Calculated properties

Mg6PdGa2 (P-62m) was studied in GGA-PBEsol, where its total magnetic moment per atom equals 0.00 μB/atom.

Li<sub>5</sub>Cd<sub>3</sub> (P6<sub>3</sub>/mcm) was studied in r2SCAN+rVV10, where its volume per atom equals 19.2 Å^3/atom.

Within r²SCAN, LiLuOF2 (Cmcm) is found to have a calculated energy band gap of 5.41 eV.

Within r²SCAN, Li2MgGe (Fm-3m) is found to have a formation energy from the elements of -0.30 eV per atom.

Sr<sub>3</sub>Ru(CN)<sub>4</sub> (P1) was studied in r2SCAN+rVV10, where its min. optical phonon freq. equals 68 1/cm, its highest phonon frequency at Γ with the non-analytical term correction equals 1960 1/cm, its combined spectral width of the hyperbolic regions equals 369 1/cm and its lowest polar phonon frequency equals 68 1/cm.

Within r²SCAN, ScRh<sub>6</sub>Ir (Fm-3m) is found to have a formation energy from the elements of -0.39 eV per atom.

Hf(SCN)<sub>2</sub>S (C2/m) was studied in r2SCAN, of the electrons alone, at long wavelengths, where its birefringence magnitude equals 0.368 and its refr. index equals 2.178.

Within r2SCAN+D4, (NF<sub>4</sub>)(HF<sub>2</sub>) (I-4m2) is found to have a calculated energy band gap of 3.32 eV.

Within r²SCAN, Cs2BiH (Cmcm) is found to have a formation energy from the elements of -0.40 eV per atom.

Within r²SCAN, ScRu<sub>2</sub> (Fd-3m) is found to have a volumetric mass density of 8.44 g cm⁻³, a decomposition energy (negative if stable) of 44 meV atom⁻¹ and an electronic DOS g(E<sub>F</sub>) of 0.80 per eV per atom.

Within r2SCAN+rVV10, Cs<sub>2</sub>AgYCl<sub>6</sub> (Fm-3m) (remark: without LO-TO splitting) is found to have a maximum zone-center phonon frequency (no LO-TO splitting) of 305 1/cm.

boron phosphate (Pc) was studied in PBE0, where its volume per atom equals 10.6 Å^3/atom. When BPO4 (P3121) is measured, the volume is 9.48 Å³/atom (diffraction).

Within GGA-PBEsol, YRuAsO (P4/nmm) is found to have a volumetric mass density of 7.35 g cm⁻³ and an electronic DOS g(E<sub>F</sub>) of 0.24 per eV per atom.

Within r²SCAN, β-tin Ge (I41/amd) is found to have a total magnetic moment per atom of 0.00 μB/atom.

Within r2SCAN+rVV10, BaOs<sub>2</sub>B<sub>2</sub> (I4/mmm) is found to have a volumetric mass density of 9.86 g cm⁻³, a decomposition energy (negative if stable) of 15 meV atom⁻¹, a cohesive energy per atom of 6.63 eV per atom and an electronic DOS g(E<sub>F</sub>) of 0.73 per eV per atom.

Within HSE06, PbLuCuS<sub>3</sub> (Cmcm) is found to have a formation energy from the elements of -1.22 eV per atom.